Computed values

- Y<sub>4</sub>MnFe<sub>3</sub>Si<sub>4</sub> (space group No. 115): PET-OMat-S (machine-learned potential) (remark: without LO-TO splitting) top zone-centre optical mode 383 cm-1
- ordered Al<sub>0.75</sub>Ga<sub>0.25</sub>N (space group No. 221): revPBE (remark: without LO-TO splitting) top zone-centre optical mode 653 cm-1
- In<sub>3</sub>P<sub>2</sub>As (space group No. 156), (0001) plane strained biaxially by +0.75%: LDA (remark: without LO-TO splitting) top zone-centre optical mode 325 cm-1
- TiMoN<sub>2</sub> (space group No. 187), at a pressure of 4 GPa: r2SCAN (remark: without LO-TO splitting) top zone-centre optical mode 588 cm-1
- ordered InSe<sub>0.5</sub>S<sub>0.5</sub> (space group No. 156): PET-OMAD-S+D3(BJ) (machine-learned potential) (remark: without LO-TO splitting) top zone-centre optical mode 284 cm-1
- CdGa<sub>2</sub>Se<sub>4</sub> (space group No. 82), at the lattice parameters of CdGa<sub>2</sub>S<sub>4</sub>: PBEsol (remark: without LO-TO splitting) top zone-centre optical mode 291 cm-1 [expt.: unstrained CdGa2Se4 (I-4): highest zone-centre phonon = 257 cm⁻¹ (single crystal, room-temperature Raman)]
- ordered In<sub>0.5</sub>Ga<sub>0.5</sub>S, isolated sheet: LDA (remark: without LO-TO splitting) top zone-centre optical mode 335 cm-1
- VTa<sub>2</sub>NbO<sub>8</sub> (space group No. 65): CHGNet 0.3.0 (machine-learned potential) (remark: without LO-TO splitting) top zone-centre optical mode 600 cm-1